| Compound | Space group | Case | Theory | Remark | Result | measured |
|---|---|---|---|---|---|---|
| Pb2FeTeO6 | Fm-3m | - | DFT (PBEsol) | - | ρ_calc 8.883 g cm⁻³; mean nearest-neighbour (NN) spacing 2.166 Å; lattice parameter along the a axis 8.035 Å; ⟨d_NN⟩ (Pb site, 12-fold coordination) 2.841 Å | - |
| Sn2SSe | Pmc21 | - | r²SCAN+rVV10 | - | ρ_calc 5.574 g cm⁻³; mean nearest-neighbour (NN) spacing 2.662 Å; lattice parameter along the a axis 4.034 Å; b 4.538 Å; c-axis lattice parameter 11.34 Å; ⟨d_NN⟩ (Sn site, 3-fold coordination) 2.703 Å | - |
| ZrSi4C5 | R3m | - | DFT (PBE) | - | ρ_calc 3.769 g cm⁻³; mean nearest-neighbour (NN) spacing 1.929 Å; lattice parameter along the a axis 3.173 Å; c-axis lattice parameter 39.95 Å; ⟨d_NN⟩ (Zr site, 4-fold coordination) 2.136 Å | - |
| LuSbN2F2 | P-4m2 | - | DFT (PBE) | - | ρ_calc 7.790 g cm⁻³; mean nearest-neighbour (NN) spacing 2.096 Å; lattice parameter along the a axis 3.655 Å; c-axis lattice parameter 5.786 Å; ⟨d_NN⟩ (Sb site, 4-fold coordination) 2.130 Å | - |
| Pb2ZrTiO6 | P4/mmm | - | DFT (PBE) | - | ρ_calc 7.903 g cm⁻³; mean nearest-neighbour (NN) spacing 2.163 Å; lattice parameter along the a axis 4.101 Å; c-axis lattice parameter 8.115 Å; ⟨d_NN⟩ (Pb site, 12-fold coordination) 2.890 Å | - |
| TiNbS4 | P-6m2 | - | PBE+D3(BJ) | - | ρ_calc 4.035 g cm⁻³; mean nearest-neighbour (NN) spacing 2.446 Å; lattice parameter along the a axis 3.304 Å; c-axis lattice parameter 11.71 Å; ⟨d_NN⟩ (Nb site, 6-fold coordination) 2.466 Å | - |
| YFeO3 | Pm-3m | - | DFT (PBE) | - | ρ_calc 5.917 g cm⁻³; mean nearest-neighbour (NN) spacing 2.048 Å; lattice parameter along the a axis 3.782 Å; ⟨d_NN⟩ (Fe site, 6-fold coordination) 1.891 Å | YFeO3 (perovskite, Pnma): density 5.667 g/cm³ (from unit-cell volume) |
| Ba2ZrSnO6 | P4/mmm | - | DFT (PBE) | - | ρ_calc 6.480 g cm⁻³; mean nearest-neighbour (NN) spacing 2.268 Å; lattice parameter along the a axis 4.217 Å; c-axis lattice parameter 8.366 Å; ⟨d_NN⟩ (Zr site, 5-fold coordination) 2.107 Å | - |
| MnS | R-3m | - | DFT (PBEsol) | - | ρ_calc 4.531 g cm⁻³; mean nearest-neighbour (NN) spacing 2.517 Å; lattice parameter along the a axis 3.573 Å; c-axis lattice parameter 8.653 Å; ⟨d_NN⟩ (Mn site, 6-fold coordination) 2.517 Å | MnS (alabandite, Fm-3m): density 4.05 g/cm³ (given as specific gravity, natural mineral) |
| Be3Mg | P-6m2 | - | DFT (PBEsol) | - | ρ_calc 1.855 g cm⁻³; mean nearest-neighbour (NN) spacing 2.342 Å; lattice parameter along the a axis 2.615 Å; c-axis lattice parameter 7.759 Å; ⟨d_NN⟩ (Mg site, 12-fold coordination) 2.646 Å | - |
| BiSbS3 | Pmc21 | - | DFT (PBE) | - | ρ_calc 5.349 g cm⁻³; mean nearest-neighbour (NN) spacing 2.591 Å; lattice parameter along the a axis 3.948 Å; b 11.17 Å; c-axis lattice parameter 12.02 Å; average first-shell bond length around the S site 2.785 Å | - |
| PbSn3S4 | R-3m | - | DFT (PBE) | - | ρ_calc 5.621 g cm⁻³; mean nearest-neighbour (NN) spacing 2.935 Å; lattice parameter along the a axis 4.164 Å; c-axis lattice parameter 40.81 Å; ⟨d_NN⟩ (Pb site, 6-fold coordination) 2.993 Å | - |
| Ba4HgSnS6 | P-3m1 | - | DFT (PBE) | - | ρ_calc 4.943 g cm⁻³; mean nearest-neighbour (NN) spacing 3.066 Å; lattice parameter along the a axis 4.431 Å; c-axis lattice parameter 20.96 Å; ⟨d_NN⟩ (Ba site, 6-fold coordination) 3.166 Å | - |
| RbAu | Pm-3m | - | DFT (PBE) | - | ρ_calc 6.340 g cm⁻³; mean nearest-neighbour (NN) spacing 3.635 Å; lattice parameter along the a axis 4.198 Å; ⟨d_NN⟩ (Rb site, 8-fold coordination) 3.635 Å | density 6.78 g/cm³ (CsCl type), a = 4.107 Å (diffraction) |
| Ni3O4 | Fd-3m | - | DFT (PBE) | - | ρ_calc 5.925 g cm⁻³; mean nearest-neighbour (NN) spacing 1.921 Å; lattice parameter along the a axis 8.135 Å; average first-shell bond length around the Ni site 1.941 Å | - |
| antiperovskite Sc3InN | Pm-3m | -1.5% isotropic strain within the (001) plane | DFT (PBEsol) | - | ρ_calc 5.201 g cm⁻³; mean nearest-neighbour (NN) spacing 2.365 Å; shortest In nearest-neighbour distance 3.076 Å; maximum distance from In to its first-shell neighbors 3.111 Å; strain perpendicular to the (001) plane 0.734 % | - |
| LiAuS | P63/mmc | - | DFT (PBEsol) | doubtful | ρ_calc 7.461 g cm⁻³ | - |
| KScHf2O6 | I-42m | - | DFT (PBEsol) | - | ρ_calc 7.104 g cm⁻³; mean nearest-neighbour (NN) spacing 2.148 Å; lattice parameter along the a axis 5.521 Å; c-axis lattice parameter 8.236 Å; ⟨d_NN⟩ (Hf site, 6-fold coordination) 2.077 Å | - |
| PtAu | Pm-3m | - | r2SCAN meta-GGA | - | ρ_calc 19.79 g cm⁻³; mean nearest-neighbour (NN) spacing 2.775 Å; lattice parameter along the a axis 3.204 Å; minimum distance from Au to any other atom 2.775 Å | - |
| CrAu4 | I4/m | antiferromagnetic order between adjacent (101) planes | DFT (PBE) | - | ρ_calc 16.02 g cm⁻³; mean nearest-neighbour (NN) spacing 2.863 Å | - |
| Ba2YNbO6 | Fm-3m | -0.75% isotropic strain within the (110) plane | DFT (PBE) | - | ρ_calc 6.024 g cm⁻³; mean nearest-neighbour (NN) spacing 2.220 Å; shortest Ba nearest-neighbour distance 2.983 Å; maximum distance from Ba to its first-shell neighbors 3.026 Å; strain perpendicular to the (110) plane 0.559 % | unstrained Ba2YNbO6 (Fm-3m): density 6.11 g/cm³ |
| SnO | Fm-3m | - | DFT (PBE) | - | ρ_calc 6.674 g cm⁻³; mean nearest-neighbour (NN) spacing 2.559 Å; lattice parameter along the a axis 5.118 Å; ⟨d_NN⟩ (Sn site, 6-fold coordination) 2.559 Å | SnO (tP4, P4/nmm): density 6.45 g/cm³ |
| Hg2AsBr | R3m | - | DFT-LDA | - | ρ_calc 7.698 g cm⁻³; mean nearest-neighbour (NN) spacing 2.616 Å; lattice parameter along the a axis 4.416 Å; c-axis lattice parameter 21.31 Å; ⟨d_NN⟩ (Br site, 4-fold coordination) 2.934 Å | - |
| PbGeBr6 | P312 | - | PBE+D3(BJ) | - | ρ_calc 4.536 g cm⁻³; mean nearest-neighbour (NN) spacing 2.584 Å; lattice parameter along the a axis 7.084 Å; c-axis lattice parameter 6.397 Å; ⟨d_NN⟩ (Br site, 2-fold coordination) 2.770 Å | - |